Task: estimate the r2SCAN result for C49-titanium disilicide.
Answer: density of states N(E) averaged over approximately EF ± 0.2 eV 0.246 states/eV per atom

Task: estimate the r²SCAN+SOC result for V2In (I4/mmm, #139) ((001)-plane biaxial strain: -3%).
Answer: calculated E_gap 0.0 eV

Q: What does PBEsol give for CoPt2Ni2 (I4mm)?
A: The density of states N(E) averaged over approximately EF ± 0.2 eV is 1.341 states/eV per atom, the spin polarization near EF is -60.10 %, the arithmetic mean of the Voigt and Reuss shear moduli is 107.2 GPa, the Young's modulus (Voigt–Reuss–Hill average) is 281.3 GPa, the elastic constant C11 is 432.3 GPa and the elastic constant C12 is 135.9 GPa.

Task: estimate the r2SCAN result for K3Cu3As2 (R-3m, #166).
Answer: a 5.740 Å, unit-cell edge length c 20.54 Å, density 3.892 g/cm³, nearest-neighbor distance averaged over all atoms 2.750 Å and mean K–neighbor distance (14 nearest neighbors) 3.551 Å

Task: estimate the HSE12+SOC result for SrLiZn2Ga (Imm2, #44).
Answer: calculated E_gap 0.0 eV

Q: What does HSE06 give for Fr2MoAgCl6 (Fm-3m, #225)?
A: The calculated E_gap is 2.6 eV.

Task: estimate the HSE06 result for Ca3Al4Sn2 (P-62m, #189).
Answer: calculated E_gap 0.0 eV

Task: estimate the HSE06 result for Zr3PtAl3Ge2 (P-62m, #189) (remark: doubtful: it includes the strain energy of another functional's geometry).
Answer: E_f -0.9 eV/atom

Q: What does PBEsol give for SbAuNiSn (P3m1)?
A: The lowest zone-center optical phonon frequency (negative if imaginary) is 78.15 cm⁻¹, the phonon-limited in-plane resistivity ρab at 300 K is 9.938 μΩ cm, the phonon resistivity ρph parallel to c at T = 300 K is 19.03 μΩ cm, the λe-ph is 0.349 and the mean free path le of conduction electrons at 300 K is 10.52 nm.

Q: What does r²SCAN+rVV10 give for yttrium monocarbide (R-3m, #166) (same cell size and shape as YB)?
A: The density of states N(E) averaged over approximately EF ± 0.2 eV is 0.480 states/eV per atom and the avg. Fermi velocity vF is 4.357 10⁵ m/s.

Q: What does r2SCAN give for NbHf2SiC4 (P3m1, #156) (same cell size and shape as NbTi2SiC4)?
A: The lowest zone-center optical phonon frequency (negative if imaginary) is 38.39 cm⁻¹.

Q: What does PET-OMAD-S (machine-learned potential) give for Ti10PbSi (C2/m, #12)?
A: The arithmetic mean of the Voigt and Reuss shear moduli is 33.69 GPa, the Young's modulus (Voigt–Reuss–Hill average) is 91.97 GPa, the ω_max(Γ) of the simulation cell is 274.9 cm⁻¹, the mixing energy relative to Ti5Si and Ti5Pb in the Cmmm structure is 20.14 meV/atom, the ν (Hill average) is 0.365 and the aggregate compressional wave velocity VP is 5.166 km s⁻¹.

Q: What does r²SCAN+SOC give for AuZn2Al (I-4m2)?
A: The V/N is 15 Å^3/atom.

Task: estimate the Stillinger-Weber (force field) result for CdHg2ZnTeS3 (Amm2, #38).
Answer: V/N 26 Å^3/atom

Task: estimate the PBEsol result for SnSi3O8 (P-4, #81) (remark: without LO-TO splitting).
Answer: highest optical phonon frequency at Γ 1101 cm⁻¹

Task: estimate the LDA result for Cs2MoF5 (P4/mmm, #123) (remark: not the ground state).
Answer: largest local spin magnetic moment μ_spin 2.519 μ_B

Task: estimate the r²SCAN+D3(BJ) result for Rb2PdF6 (P-3m1, #164) (remark: doubtful).
Answer: electron effective mass 3.99 m_0

Q: What does PBEsol give for LaCuSnS3 (Ama2, #40)?
A: The bulk elastic modulus is 36 GPa.

When NaMgAs (P4/nmm) is measured, the volume is 23.18 Å³/atom (diffraction).
Task: estimate the r²SCAN+rVV10 result for NaMgAs (P4/nmm, #129).
Answer: V/N 23 Å^3/atom

Q: What does r2SCAN give for NiMoO3 (R-3) (+2% biaxial strain in the (0001) plane, other dimensions held)?
A: The calculated E_gap is 0.0 eV.

Q: What does LDA give for Bi4As2S3 (P-3m1, #164)?
A: The V/N is 25 Å^3/atom.

Task: estimate the PBEsol result for Mg3Cd2O5 (Immm, #71).
Answer: E_f -2.1 eV/atom

Task: estimate the PET-MAD-S 1.6 (machine-learned potential) result for InAl3Sb2As2 (P3m1, #156).
Answer: elastic constant C44 24.89 GPa, ν (Hill average) 0.282, HV (empirical estimate) 4.407 GPa, aggregate compressional wave velocity VP 4.635 km s⁻¹, polycrystalline shear wave velocity 2.555 km s⁻¹ and Debye temperature derived from elastic moduli 281.4 K

Task: estimate the PBEsol result for Ba2AuInO4 (P4/mmm) (remark: doubtful: the cell is unstable against strain in DFT).
Answer: elastic constant C11 165.5 GPa, elastic constant C12 54.24 GPa, elastic constant C13 50.09 GPa, elastic constant C33 204.4 GPa and elastic constant C44 -20.48 GPa

Task: estimate the PBEsol result for ScAl2 (P6/mmm).
Answer: phonon-limited in-plane resistivity ρab at 300 K 16.85 μΩ cm, phonon resistivity ρph parallel to c at T = 300 K 8.845 μΩ cm, λe-ph 0.208 and mean free path le of conduction electrons at 300 K 13.11 nm

Q: What does PET-OMat-S (machine-learned potential) give for Sb4Al4NAs7 (R3m, #160)?
A: The V/N is 27 Å^3/atom.

Q: What does r2SCAN give for Sn2Ge2S3Se (Cm, #8) (remark: doubtful: it relaxed to a cell whose proportions differ from the given one's by over 8%)?
A: The electron effective mass is 0.23 m_0.

Q: What does HSE06 give for PbGeP2 (I-42d, #122)?
A: The calculated direct band gap is 0.502 eV.

Task: estimate the HSE06 result for Sn5SeTe4 (C2/m, #12).
Answer: V/N 31 Å^3/atom

In the lab, AgVO3 (C2/c) shows a highest zone-centre phonon of 930 cm⁻¹ (powder, ATR-FTIR).
Q: What does PBEsol give for silver metavanadate (R-3c, #167) (remark: without LO-TO splitting)?
A: The highest optical phonon frequency at Γ is 803 cm⁻¹.

Q: What does SevenNet-l3i5 (machine-learned potential) give for WRhAl (P3_112, #151)?
A: The V/N is 15 Å^3/atom.

Task: estimate the HSE06 result for NiPtAs2 (P-3m1, #164).
Answer: density of states N(E) averaged over approximately EF ± 0.2 eV 0.354 states/eV per atom, avg. Fermi velocity vF 7.918 10⁵ m/s, arithmetic mean of the Voigt and Reuss shear moduli 41.52 GPa, Young's modulus (Voigt–Reuss–Hill average) 114.4 GPa, elastic constant C11 215.5 GPa and elastic constant C12 136.1 GPa